We ran B1WC on chalcopyrite MgSiN2 (I-42d) and found that its computed smallest direct gap is 4.856 eV. In experiments on MgSiN2 (Pna21), the smallest direct gap is 6.35 eV (film, optical transmittance).